DFT results

1. Hf₂N₃Y₂ (space group No. 12), (010) slab, 6.7 Å film: DFT (PBEsol) surface formation energy 2.11 J/m^2
2. Zn5S2SeTe2 (space group Cm): DFT (PBEsol) (remark: doubtful) directionally averaged hole effective mass (harmonic mean) 0.240 mₑ
3. Ge₃Sr₅ (space group No. 140), Sb substituting for Ge (Sb_Ge) (9-fold site), 1 in 12: hybrid DFT (HSE06) substitution energy E_sub -1.08 eV
4. Pt₉Sn₂Zn (space group No. 123), Bi substituting for Sn (Bi_Sn), 1 in 8: PET-OMAD-S (machine-learned potential) substitution energy E_sub 1.42 eV
5. Al2B3As3Sb2 (space group C2), Ge substituting for Al (site 2 of 2), 1 in 10: DFT (PBEsol) (remark: doubtful: it relaxed to a cell whose proportions differ from the given one's by over 8%) substitution energy E_sub 1.11 eV
6. CoNi₃Si₈ (space group No. 65), neutral vacancy on the Ni sublattice (V_Ni) (site 2 of 2), 24-atom cell: DFT (PBEsol) N(E) within ~0.4 eV of EF 0.256 states/eV per atom
7. Br₂I₂OW (space group No. 12), Se substituting for Br (Se_Br), 1 in 10: r2SCAN+rVV10 length of lattice vector a 13.28 Å, unit-cell parameter b 3.754 Å, lattice constant c 9.151 Å, mean separation between the doped site and its nearest neighbour (NN) 2.276 Å, change in cell volume per atom 0.354 %
8. AlCoGd₃S₇ (space group No. 173), neutral vacancy on the S sublattice (V_S) (site 3 of 3), 24-atom cell, from the pure elements: DFT (PBEsol) defect formation enthalpy ΔHf 2.42 eV
9. MgNd₂O₆Ti (space group No. 14): rigid-ion Morse (force field) volume per atom 12.3 Å3/atom
10. O₄Sn₃Zn (space group No. 38): r2SCAN+D3(BJ) effective mass of electrons 0.48 mₑ
11. Co₃IrRu, slab model of the (010) surface, about 7 Å thick (on the ordered crystal's own axes), with Rh for the outermost Co: DFT (PBEsol) magnetic moment per atom 0.32 Bohr magnetons per atom
12. S₃Zr₂ (space group No. 148), neutral vacancy on the Zr sublattice (V_Zr) (site 1 of 3), 40-atom cell, Zr-rich: DFT (PBEsol) defect formation enthalpy ΔHf 2.69 eV
13. ordered BiSbSe₁.₅Te₁.₅, neutral Sb antisite on the Te site (Sb_Te) (3-fold site) in a sheet, 20-atom cell: DFT (PBEsol) (remark: doubtful) total spin magnetic moment of the cell 0.291 Bohr magnetons, largest on-site spin moment 0.040 Bohr magnetons
14. AlGaLaPd (space group No. 160), (112̄0) slab, 4.2 Å film: BLYP N(E) within ~0.2 eV of EF 1.189 states/eV per atom
15. Ag₅Pt₄ (space group No. 139), Cu substituting for Pt (Cu_Pt), 1 in 12: DFT (r2SCAN) (remark: doubtful) substitution energy E_sub -0.18 eV
16. O₇Si₂Y₂ (space group No. 96): hybrid DFT (HSE06) calculated Eg 6.97 eV
17. La₂NaS₃SeTl (space group No. 6): DFT (PBEsol) volume per atom 27.6 Å3/atom
18. Co2CuSi2 (space group P4/mbm), As substituting for Si, 1 in 12: PBEsol+DMFT largest local d moment surviving at long times in the paramagnet 0.089 Bohr magnetons, largest equal-time local magnetic moment of any d shell 1.315 Bohr magnetons
19. clinopyroxene MgGeO3 (space group C2/c), Mo substituting for Mg (site 2 of 2), 25% Mo: MS-PBEl (remark: doubtful: the moment doesn't fit the electron count, so bands are partly filled on this k-mesh) total spin magnetic moment of the cell 2.939 Bohr magnetons, largest on-site spin moment 2.482 Bohr magnetons
20. Ag₃Bi₂CuO₈ (space group No. 2): DFT (PBEsol) crystallographic density Dx 8.706 g/cm3, avg. NN distance rNN 2.039 Å, length of lattice vector a 5.896 Å, unit-cell parameter b 5.974 Å, lattice constant c 6.487 Å, average distance d_avg from Cu to the 4 nearest atoms 1.882 Å
21. Sb₂SeTe₂ (space group No. 2), free-standing 2D crystal, 1 layer: r2SCAN+D3(BJ) conduction band minimum below the vacuum level 4.35 eV
22. AgNTi₂Zr (space group No. 123), neutral Ti antisite on the Ag site (Ti_Ag), 30-atom cell, from the pure elements: r2SCAN+D3(BJ)-ATM defect formation enthalpy ΔHf 0.10 eV
23. MgPb7Se8 (space group C2/m), Sb substituting for Se (site 4 of 4), 12.5% Sb: DFT (PBEsol) calculated energy gap between occupied and unoccupied states 0.000 eV
24. Ba₂LaO₆Ta (space group No. 148), Y substituting for Ta (Y_Ta), 1 in 4: SOGGA calculated widest DOS gap near the Fermi level EF 3.284 eV, calculated energy gap between occupied and unoccupied states 0.000 eV
25. I₆LaNa₂Tl (space group No. 146), neutral La antisite on the Na site (La_Na) (site 2 of 2), 30-atom cell: B1WC calculated widest DOS gap near the Fermi level EF 2.825 eV, calculated energy gap between occupied and unoccupied states 0.796 eV
26. Cl₂Li (space group No. 2), Mg substituting for Li (Mg_Li), 1 in 8: hybrid DFT (HSE06) (remark: doubtful) calculated widest DOS gap near the Fermi level EF 2.389 eV
27. BaMgS₂ (space group No. 59), (010) slab, 12.5 Å film: mBEEF (remark: doubtful: it includes the strain energy of another functional's geometry) surface formation energy 0.50 J/m^2
28. B35 FeGe: DFT (PBEsol) N(E) within ~0.2 eV of EF 0.772 states/eV per atom, electron spin polarization in an energy window around EF -56.05 %, largest on-site spin moment 1.371 Bohr magnetons; vs observed: ordered moment 1.6 μB (single crystal, for Fe, 4.2 K, single-crystal neutron diffraction)
29. Fe₆GaMn (space group No. 187), neutral vacancy on the Fe sublattice (V_Fe) (site 2 of 2), 24-atom cell, from the pure elements: DFT (r2SCAN) defect formation enthalpy ΔHf 1.07 eV
30. GdAuCu4 (space group F-43m), Zn substituting for Cu, 1 in 16: DFT (PBEsol) substitution energy E_sub -0.22 eV
31. ordered FeIn₀.₁₂₅Ga₀.₁₂₅Al₀.₇₅ (space group No. 69): PET-OMat-S (machine-learned potential) G_VRH 71.61 GPa, Young's modulus (Voigt–Reuss–Hill average) 185.7 GPa, largest normal-mode wavenumber at the simulation cell's Brillouin-zone center 363.3 cm-1, energy of mixing ΔE_mix (reference states: Fe₄GaAl₃ and Fe₄InAl₃, both in space group Pmmm) 6.086 meV per atom, Poisson's ratio (Hill) 0.297, polycrystalline longitudinal elastic wave velocity vl 6.114 km/s
32. La₂O₆PbTi (space group No. 146), Cu substituting for Pb (Cu_Pb), 1 in 4: DFT (PBEsol) total spin magnetic moment of the cell 1 Bohr magnetons, largest on-site spin moment 0.372 Bohr magnetons